DFT results

Compound; Symmetry; System; lab value; Method; Remark; Result
La3Cu2Cd4; C2/m; -; -; vdW-DF3-opt2; -; density of states within about 0.2 eV of the Fermi level 0.799 states/eV per atom
CeCo2Al3; P6/mmm; -; -; r²SCAN; doubtful; lowest optical phonon at the zone centre (negative if imaginary) 106.8 cm⁻¹
PtRuIr2Ca4N4; Fmmm; -; -; BLYP; -; computed band gap 0.0 eV
ordered La2Ni3AuSi0.5Ge3.5; I-42m; (001)-plane biaxial strain: +2%; -; r²SCAN; -; "lattice constant a 6.116 Å; lattice constant c 19.42 Å; density 8.405 g/cm³; mean distance to the nearest neighbour 2.591 Å; shortest distance from Au to its first shell of neighbours 2.571 Å; longest distance from Au to its first shell of neighbours 2.572 Å"
WY2; I4/mmm; at p = 4 GPa; -; HSE03; -; computed band gap 0.0 eV
Ni6SiC2F6; P-31m; -; -; PBEsol+DMFT; -; "largest lasting moment of a d shell in the paramagnet 0.008 μB; largest instantaneous moment of a d shell 1.123 μB"
In5Cu3Co2; P3m1; -; -; PBEsol; doubtful; magnetic moment 0.1 μB per atom
TaFeNi2; I4/mmm; -; -; PET-OMat-S (machine-learned potential); without LO-TO splitting; highest zone-center phonon 244 cm⁻¹
CoRu4Zr5; P4/mmm; -; -; MS0; doubtful; density of states within about 0.2 eV of the Fermi level 0.400 states/eV per atom
AgK5O2Te; P4/mmm; -; -; PET-MAD-S 1.6 (machine-learned potential); -; "elastic constant C44 5.88 GPa; Poisson's ratio (Hill average) 0.321; longitudinal speed of sound in a polycrystal 3.614 km/s; transverse speed of sound in a polycrystal 1.856 km/s; elastic Debye temperature 200.0 K"
Hf2PtS2Se4; Cm; -; -; HSE06+D3(BJ); -; computed band gap 1.5 eV
SiO2; I41/amd; uniaxial strain ε = -0.5% along [100]; unstrained SiO2 (P3121): volume = 12.62 Å³/atom (diffraction); r²SCAN; -; volume 20 Å³ per atom